Task: estimate the DFT (LDA) result for MgCd₂Se₃ [P3m1].
Answer: V/N 26.5 A^3/atom

Task: estimate the DFT-PBE result for CoMo₂S₄ [C2/m].
Answer: V/N 15.2 A^3/atom
As measured, it has a volume of 15.82 Å³/atom (diffraction).

Q: What does DFT-PBE give for shandite-type Pb₂Ni₃Se₂ [R3̄m]?
A: The V/N is 19.9 A^3/atom.
As measured, it has a volume of 18.59 Å³/atom (diffraction).

Task: estimate the PET-MAD-S 1.6 (machine-learned potential) result for Si₅C₃ [Pm] (under uniaxial strain of +2% in the [100] direction).
Answer: V/N 12.7 A^3/atom